{"compound": "tetragonal In1 S1", "space_group": "I4/mmm", "method": "DFT (r2SCAN)", "calculated band-gap energy [eV]": 0.3, "experiment": "In1 S1 (Pnnm): band gap 1.9 eV (single crystal, 300 K, optical measurements)"}